formula; symmetry; case; measured; method; remark; result
AlCo₃Mo₂; P4/mmm; -; -; PET-OMat-S (machine-learned potential); -; wavenumber of the lowest-lying optical phonon at the Brillouin zone centre (negative if imaginary) 114.5 cm⁻¹
CaMgMo₂N₆; P1; -; -; PET-OMAD-S (machine-learned potential); -; "modulus of rigidity (Hill average) 45.27 GPa; Young's modulus E in the Hill approximation 116.4 GPa; Voigt-Reuss-Hill Poisson ratio ν_VRH 0.286; longitudinal wave speed cL in a polycrystal 6.079 km/s; S-wave velocity of the polycrystalline material 3.329 km/s; θD from the mean sound velocity 460.3 K"
Co6ZrSi4; P-6m2; -; -; PBEsol; -; formation energy per atom -0.7 eV/atom
S₂Se₄TiW₂; P3m1; -; -; rev-vdW-DF2; -; density of electronic states g(E) within roughly 0.2 eV on either side of the Fermi level 0.291 states/eV per atom
KAgO2; Pmmm; -; -; MGGAC; -; calculated VBM–CBM gap 1.3 eV
CdI₃Na; R3̄; -; -; LDA; -; calculated min. direct gap 2.468 eV
Al₂Ga₂NP₃; P3m1; -; -; SevenNet-0 (machine-learned potential); -; "elastic stiffness constant C44 35.27 GPa; Voigt-Reuss-Hill Poisson ratio ν_VRH 0.352; Vickers hardness (empirical model) 4.473 GPa; longitudinal wave speed cL in a polycrystal 6.162 km/s; S-wave velocity of the polycrystalline material 2.942 km/s; θD from the mean sound velocity 374.4 K"
S₃SnSr₂; C2/c; -; -; HSE06; -; calculated VBM–CBM gap 2.5 eV
Ga2S2Te; R-3m; -; -; r2SCAN+D3(BJ); -; "lattice constant a 3.643 Å; unit-cell parameter c 27.97 Å; density ρ 5.130 g/cm^3; average nearest-neighbor distance 2.483 Å; shortest Ga–neighbor distance in the first coordination shell 2.367 Å; longest Ga bond length in the first coordination shell 2.367 Å"
C40 CrSi₂; P6₂22; +0.75% equibiaxial strain in (0001); unstrained CrSi2 (C40 hexagonal, P6222): band gap = 0.35 eV (indirect); r²SCAN; -; calculated VBM–CBM gap 0.6 eV
AgCrP₂S₆; P2/c; uniaxial [001] strain of +2.4%; unstrained AgCrP2S6 (P2/c): optical gap = 1.32 eV (300 K, absorption onset from transmission and reflection); HSE12s; not the ground state; calculated VBM–CBM gap 2.2 eV
AlInPSb; P4̄m2; -; -; r²SCAN; -; "S-wave velocity of the polycrystalline material 2.714 km/s; θD from the mean sound velocity 298.7 K"
LaNd₂OSn; P4/mmm; -; -; HSE06; -; average volume per atom 25 Å3/atom
Br₆In₂RbY; R3; fixed RbYIn₂Cl₆ cell; -; r2SCAN+rVV10; -; me* 1.68 m_0
Sr2CoAl; R3m; on the lattice of Sr2PdAl; -; PET-OMat-S (machine-learned potential); -; bulk modulus B 7 GPa
MgPb₂Sn₂Te₅; R3̄m; -; -; PET-OMat-S (machine-learned potential); -; wavenumber of the lowest-lying optical phonon at the Brillouin zone centre (negative if imaginary) 27.47 cm⁻¹